Simulation summary

monoclinic Ag₇Zn₃ (C2/m, monoclinic), -3% (001) biaxial strain; PET-OMAD-S (machine-learned potential); volume per atom: 16 Å³/atom
In5Sb3S (P63/mcm), on the lattice of Sc5Sb3S; r2SCAN meta-GGA; density of states within about 0.4 eV of the Fermi energy: 0.353 states/eV per atom
thiourea (CH₄N₂S) (Pnma, orthorhombic); HSE06+D3; calculated band gap: 4.6 eV
cubic Cr₃IrN (Pm3̄m, cubic); LDA (VWN); density of states within about 0.2 eV of the Fermi energy: 1.335 states/eV per atom; maximum spin magnetic moment on a single atom: 0.000 μB
Sr2HfMoO6 (Fm-3m), on the lattice of Ba2HfMoO6; HSE06 hybrid DFT; maximum spin magnetic moment on a single atom: 1.685 μB
Mo; LAK; volume per atom: 16 Å³/atom [observed: volume = 15.59 Å³/atom (diffraction)]
monoclinic Ru₂GeSi (P2₁, monoclinic), +1.2% (010) biaxial strain; GW (G0W0@PBE) (remark: doubtful); calculated band gap: 0.2 eV [observed: unstrained RuSi0.5Ge0.5 (alloy, P213): band gap = 0.2 eV (electrical transport)]
hexagonal InCuAl₂O₄ (P6̄m2, hexagonal); LAK (remark: doubtful: the gap is so narrow that the bands may be crossed or inverted); calculated minimum direct band gap: 0.054 eV